According to r2SCAN with spin-orbit coupling, TaRhSn [F-43m] has a valley splitting at the valence band maximum (r2SCAN) of 0.000 meV.

According to HSE06 hybrid DFT, CuNaSe [F-43m] has a volume per atom of 20 Å³/atom. In experiments on CuNaSe (P4/nmm), the volume is 19.11 Å³/atom (diffraction).

According to r2SCAN meta-GGA, MnCaGe [Amm2] has a formation energy of -0.6 eV atom⁻¹.

At the DFT (PBE) level, NiCs2As2 [Cmcm] shows a magnetic moment of 0.0 Bohr magnetons per atom.

According to HSE06+D3, AlOF [P21/c] has a volume per atom of 10 Å³/atom.

According to r2SCAN+U, VNiF8 [C2/m] has a magnetic moment of 0.0 Bohr magnetons per atom.

At the r2SCAN meta-GGA level, PdFeF5 [P-1] shows an energy relative to competing phases of 30 meV/atom.

At the DFT (PBE) level, RbSbF6 [P63mc] shows a magnetic moment of 0.0 Bohr magnetons per atom.

At the r2SCAN meta-GGA level, YLuO3 [Cm] shows a volume per atom of 13 Å³/atom.

According to r2SCAN+rVV10, Lu2NBr2 [P-3m1] has a smallest principal plasma frequency of 0.75 eV, a largest principal value of the plasma frequency tensor of 4.12 eV, a root-mean-square Fermi speed ⟨v_F²⟩^(1/2) of 5.96 10⁵ m/s, a resistivity–mean free path product of 26.2 10⁻¹⁶ Ω m², a ρ × λ (best axis) of 17.9 10⁻¹⁶ Ω m² and a ρλ along the worst axis of 433.1 10⁻¹⁶ Ω m².

At the r2SCAN meta-GGA level, MgI2O7 [P1] shows a volume per atom of 14 Å³/atom.

According to r2SCAN meta-GGA, V2N [Pnnm] has a formation energy of -1.1 eV atom⁻¹. Measurements on V2N (P-31m) find a formation enthalpy of -264.5 kJ/mol (298 K).